Computed values

TiRh in P4/mmm, No. 123, under biaxial strain of +3.6% in the (001) plane | PBE | density of states within about 0.2 eV of the Fermi level 1.365 states/eV per atom | mean Fermi velocity 3.379 10⁵ m/s | energy relative to the unstrained cell 11.28 meV/atom | mean in-plane stress, positive in tension 2.280 GPa
HfZrS2Se2 in P-3m1, +3% uniaxial strain along [1-100] | MACE-MPA-0+D3(BJ) (machine-learned potential) | volume 24.0 Å³ per atom
Sc2GaN3 in P-3m1, No. 164 | HSE06 | computed band gap 1.92 eV
SnGeSi14 in P-42m, No. 111 | r2SCAN | formation energy 0.04 eV per atom
Y3AlO6 in R3, No. 146, under biaxial strain of +0.8% in the (0001) plane | LDA | computed band gap 4.39 eV
SiO2 in Fd-3m, No. 227, uniaxial strain ε = -1.2% along [111] | PBEsol (remark: without LO-TO splitting) | highest zone-center phonon 1202 cm⁻¹; vs measured: unstrained SiO2 (rutile (stishovite), P42/mnm): highest zone-centre phonon 967 cm⁻¹ (Raman scattering)
LaScO3 in I4/mcm, No. 140 | BLYP | electron effective mass 1.03 electron masses
In6Se5S in Cm, No. 8 | LDA | computed smallest direct gap 0.232 eV
Zn2SSe in Amm2 | LDA (remark: doubtful: it includes the strain energy of another functional's geometry) | formation energy -0.41 eV per atom
Sr2GaSbO6 in P4/mcc, No. 124 | vdW-DF-cx (remark: doubtful: it includes the strain energy of another functional's geometry) | formation energy -2.37 eV per atom
δ′-NbN in P63/mmc, +1.6% uniaxial strain along [1-100] | r2SCAN | mean transverse strain -0.511 %
P4O3S3 in C2 | HSE06@PBE | computed band gap 2.98 eV
Mn2SnTiO6 in R3, No. 146 | PBEsol | computed smallest direct gap 0.962 eV
Bi2FeScO6 in R3, No. 146 | PBE | volume 13.6 Å³ per atom
HfTiSe4 in P-4m2, No. 115, same cell size and shape as HfTiS4 | PBEsol | computed band gap 0.00 eV
BiVS4 in P2/m, No. 10, [010] axis strained by +1.5%, remaining dimensions unchanged | LDA (remark: doubtful: the average over energy may be far from the value at the Fermi level itself, and can even change the other way) | density of states within about 0.2 eV of the Fermi level 0.369 states/eV per atom
MgMn2O4 in I41/a | PBEsol (remark: not the ground state) | largest spin moment on one atom 3.619 μB
HfVO4 in Cmmm, No. 65, under biaxial strain of -3% in the (001) plane | CHGNet 0.3.0 (machine-learned potential) | energy relative to the unstrained cell 18.94 meV/atom | mean in-plane stress, positive in tension -9.289 GPa
Ga3AlP4 in Amm2, No. 38, pressurized to 3 GPa | LDA | hole mass (harmonic mean over directions) 0.243 m_e
Cu6SbAsS8 in Pm | PBE | lattice constant a 6.253 Å | lattice constant b 7.557 Å | lattice constant c 6.549 Å | density 4.478 g/cm³ | mean distance to the nearest neighbour 2.307 Å | β of the conventional cell 90.11 °
NbZrSi2O8 in I-4m2, +1.2% uniaxial strain along [001] | PBEsol | mean transverse strain -0.393 %
Zr2CN in Pmmn, No. 59 | revTPSS (remark: doubtful: it includes the strain energy of another functional's geometry) | formation energy -1.50 eV per atom
WMoC in R3m, No. 160 | PET-MAD-S 1.6 (machine-learned potential) | lowest optical phonon at the zone centre (negative if imaginary) 118.9 cm⁻¹
HfTi2VO8 in Pm, No. 6, uniaxial strain ε = +1.6% along [100] | PET-OMat-S+D3(BJ) (machine-learned potential) | volume 11.0 Å³ per atom